At the LDA level, SnSi5 (Cmc21) shows a formation energy of 0.2 eV per atom. At the PET-OMat-S (machine-learned potential) level, a nanosheet of CoBr2 (remark: not the ground state; doubtful; without LO-TO splitting) shows a highest zone-center phonon frequency of 227 cm⁻¹. According to PBEsol, RuCoNiGe6 (P3m1) has a density of 7.806 g/cm³, a mean distance to the nearest neighbour of 2.435 Å, a lattice constant a of 4.020 Å, a lattice constant c of 9.947 Å and a mean distance from the Ge site to its first shell of neighbours of 2.685 Å. At the PET-MAD-S 1.6 (machine-learned potential) level, AuGa (Pnma) shows a volume of 18 Å³ per atom. In the lab, it shows a volume of 17.14 Å³/atom (diffraction). At the PBE level, Sn3GeO8 (Cmmm) (+1% uniaxial strain parallel to [010]) shows a mean electron effective mass of 0.16 electron masses. At the PET-OMAD-S (machine-learned potential) level, Sn2Zr3CGe4 (Imm2) shows a lowest optical phonon at the zone centre (negative if imaginary) of -64.53 cm⁻¹. According to HSE06@PBE, Sn2GeSiO8 (P3) has a calculated smallest direct gap of 4.585 eV. At the rev-vdW-DF2 level, Ti2S3Se (P3m1) (-1.5% (0001) biaxial strain) shows a lattice constant a of 3.364 Å, a lattice constant c of 11.64 Å, a density of 3.943 g/cm³, a mean distance to the nearest neighbour of 2.430 Å, a shortest distance from Ti to its first shell of neighbours of 2.388 Å and a longest distance from Ti to its first shell of neighbours of 2.555 Å. According to PBEsol, Ti3Hf2C2N3 (Cm) (-3% (010) biaxial strain) has a longest distance from N to its first shell of neighbours of 2.218 Å and a strain normal to the (010) plane of 1.775 %. According to MACE-MPA-0 (machine-learned potential), a nanosheet of WSeTe (biaxially strained in plane by +3%) (remark: without LO-TO splitting) has a highest zone-center phonon frequency of 250 cm⁻¹. According to SevenNet-l3i5 (machine-learned potential), Co2PtNiP2 (P-62m) has a lowest optical phonon at the zone centre (negative if imaginary) of -134.1 cm⁻¹. At the PBE level, Ca2V2O5 (Pbam) (remark: not the ground state) shows a longest distance from O to its first shell of neighbours of 1.954 Å. At the PBE level, WMo3S8 (Imm2) shows a hole mass (harmonic mean over directions) of 0.686 m_e. According to MACE-MPA-0 (machine-learned potential), Mg2InGaAl2O8 (Pm) has a volume of 11 Å³ per atom. According to GW (G0W0@PBE), rock-salt CsCl (-1% uniaxial strain parallel to [111]) has a calculated smallest direct gap of 7.656 eV. Measurements on unstrained CsCl (Pm-3m) find a band gap of 8.3 eV. At the PBE+D3(BJ) level, SnPtS2Se2 (P3m1) (shear strain of +2.25% between the [11-20] and [0001] directions) shows an energy relative to the unstrained cell of 0.545 meV/atom and a shear stress of 0.359 GPa. At the GW (G0W0@LDA) level, MgCl2 (P42/mnm) shows a calculated smallest direct gap of 7.101 eV. Experimentally, MgCl2 (R-3m) has a band gap of 7.5 eV (estimated from Cl K X-ray emission and absorption spectra). At the LDA level, Ga6P4SbAs (Pm) (-2.4% (001) biaxial strain) shows a hole mass (harmonic mean over directions) of 0.166 m_e. According to PBE, fluorite-type CoSi2 (Fm-3m) has a density of states within about 0.2 eV of the Fermi level of 0.356 states/eV per atom, a mean Fermi velocity of 7.213 10⁵ m/s, a shear modulus (Hill average) of 64.66 GPa, a Young's modulus (Hill average) of 173.0 GPa, an elastic constant C11 of 236.9 GPa and an elastic constant C12 of 148.7 GPa. As measured, it has a Young's modulus of 160 GPa, a C11 of 225 GPa (single crystal, 298 K, ultrasonic) and a C12 of 138 GPa (single crystal, 298 K, ultrasonic). At the PBE level, HfZrO4 (P21/m) (remark: without LO-TO splitting) shows a highest zone-center phonon frequency of 668 cm⁻¹. At the rev-vdW-DF2 level, Ge2SbS2I3 (Cmcm) shows a volume of 28 Å³ per atom. According to LDA, CsPbSnCl5 (Fmmm) has a volume of 27 Å³ per atom. According to r²SCAN, HfOS (P213) has a volume of 15 Å³ per atom. At the PBEsol level, a nanosheet of ZrTe2 (uniaxial ε = -0.5% along the shortest lattice translation) shows a lowest optical phonon at the zone centre (negative if imaginary) of 98.08 cm⁻¹. At the SevenNet-l3i5 (machine-learned potential) level, Si5C7 (Cm) (+1% (010) biaxial strain) shows a volume of 11 Å³ per atom. At the PET-OMat-S (machine-learned potential) level, B1 HfN (-2.4% (001) biaxial strain) shows an energy relative to the unstrained cell of 26.85 meV/atom and a mean in-plane stress, positive in tension of -16.49 GPa. According to MACE-MPA-0 (machine-learned potential), AlGaB2N4 (Amm2) (-1% uniaxial strain parallel to [001]) has an energy relative to the unstrained cell of 0.657 meV/atom and a uniaxial stress, positive in tension of -2.529 GPa. According to LDA, Hf3CN2 (P-3m1) has a volume of 11 Å³ per atom. At the MACE-MPA-0 (machine-learned potential) level, Co7Cu (C2/m) (remark: without LO-TO splitting) shows a highest zone-center phonon frequency of 244 cm⁻¹. At the MACE-MPA-0 (machine-learned potential) level, Sn3GeSi2N8 (Pm) shows a volume of 14 Å³ per atom. According to PBEsol, Li2SrGa2 (I4/mmm) (+3% (001) biaxial strain) has a calculated band gap of 0.0 eV. According to r²SCAN, RbAu4In2 (I4/mcm) (+1.6% uniaxial strain parallel to [001]) has a volume of 24 Å³ per atom. When unstrained RbAu4In2 (I4/mcm) is measured, the volume is 23.06 Å³/atom (293 K, diffraction).